RbO2Cl [C2/c] was studied in DFT (PBEsol), where its volume equals 24 Å³ per atom.

Ti2Pt2GePb [R3m] was studied in DFT (PBEsol), where its elastic Debye temperature equals 277.2 K.

Within DFT (PBEsol), A-type lanthanum oxide ([1-100] axis strained uniaxially by +0.75%) is found to have a volume of 16 Å³ per atom. Measurements on unstrained La2O3 (Ia-3) find a volume of 18.62 Å³/atom (diffraction).

Within MACE-MPA-0 (machine-learned potential), CdZn4S4Te [R3m] (on the lattice of MgZn4S4Te) is found to have a lowest optical phonon at the zone centre (negative if imaginary) of 28.63 cm⁻¹.

Zr5MoC2N4 [P-6m2] was studied in hybrid DFT (HSE06), where its calculated band gap equals 0.0 eV.

Within SevenNet-0 (machine-learned potential), Ca2Y4SO7 [R3m] is found to have an elastic constant C44 of 27.33 GPa, a Poisson's ratio (Hill average) of 0.349, a longitudinal speed of sound in a polycrystal of 5.997 km/s, a transverse speed of sound in a polycrystal of 2.890 km/s and an elastic Debye temperature of 375.2 K.

Within HSE12+SOC, Sn2Cd2SeTe3 [R3m] (on the lattice of Sn2Ge2SeTe3) is found to have a calculated band gap of 0.0 eV.

Within DFT (PBEsol), NaAgCaSnS4 [I-4] is found to have an elastic Debye temperature of 178.3 K.

Within EAM (force field), TiAl2 [Cmmm] ((100) biaxial strain, ε = -3%) (remark: without LO-TO splitting) is found to have a highest zone-center phonon frequency of 429 cm⁻¹.

Ag2CoSnS4 [I-42m] (+0.8% biaxial strain in the (100) plane) was studied in DFT (PBEsol), where its highest zone-centre vibration of the computed cell equals 332.4 cm⁻¹, its largest spin moment on one atom equals 1.920 μB, its energy relative to the unstrained cell equals 0.441 meV/atom and its mean in-plane stress, positive in tension equals 0.404 GPa.

Within DFT (PBEsol), Cd5Se4Te [R3m] is found to have an elastic constant C44 of 12.84 GPa, a Poisson's ratio (Hill average) of 0.364, a longitudinal speed of sound in a polycrystal of 3.475 km/s, a transverse speed of sound in a polycrystal of 1.607 km/s and an elastic Debye temperature of 174.8 K.

LaNiBi [F-43m] (+3.6% shear, axes [001] and [110]) was studied in HISS+SOC, where its calculated band gap equals 0.3 eV.

Within LAK, AgCuAl2 [P6_3mc] is found to have a volume of 16 Å³ per atom.

rock-salt CaO [Fm-3m] (+1% biaxial strain in the (110) plane) was studied in PBEsol0, where its volume equals 14 Å³ per atom. When unstrained CaO (Fm-3m) is measured, the volume is 13.92 Å³/atom (298 K, diffraction).

Within hybrid DFT (HSE06), WOF3 [Cmcm] is found to have a density of states within about 0.4 eV of the Fermi level of 0.414 states/eV per atom.

ScHAt2 [P6_3/mmc] was studied in PET-MAD-S 1.6+D3(BJ) (machine-learned potential), where its formation energy equals -1.0 eV per atom.

Sb2S [P4/nmm] was studied in M06-SX, where its calculated band gap equals 0.0 eV.

TiMoSi2C4 [P3m1] (under an applied pressure of 4 GPa) was studied in DFT (r2SCAN) (remark: without LO-TO splitting), where its highest zone-center phonon frequency equals 794 cm⁻¹.

Mg5Se4Te [R3m] was studied in DFT (PBEsol), where its volume equals 27 Å³ per atom.

Zr6CN5 [P-31m] was studied in hybrid DFT (HSE06), where its volume equals 12 Å³ per atom.

Os4Si3Ge [R3] was studied in hybrid DFT (HSE06), where its calculated smallest direct gap equals 1.141 eV, its hole mass (harmonic mean over directions) equals 0.743 m_e, its shear modulus (Hill average) equals 101.3 GPa, its Young's modulus (Hill average) equals 266.2 GPa, its elastic constant C11 equals 426.3 GPa and its elastic constant C12 equals 166.0 GPa.

Sr2CuZn [R3m] (at the lattice parameters of Sr2PtZn) was studied in r2SCAN+SOC, where its density of states within about 0.2 eV of the Fermi level equals 0.673 states/eV per atom and its mean Fermi velocity equals 5.219 10⁵ m/s.

LiSc2TaO6 [P2_1/c] was studied in DFT (r2SCAN) (remark: doubtful: two programs disagree under PBEsol), where its hole mass (harmonic mean over directions) equals 3.796 m_e.

Within DFT (PBEsol), NiMnCr4Se8 [F-43m] (remark: doubtful) is found to have a formation energy of -0.4 eV per atom.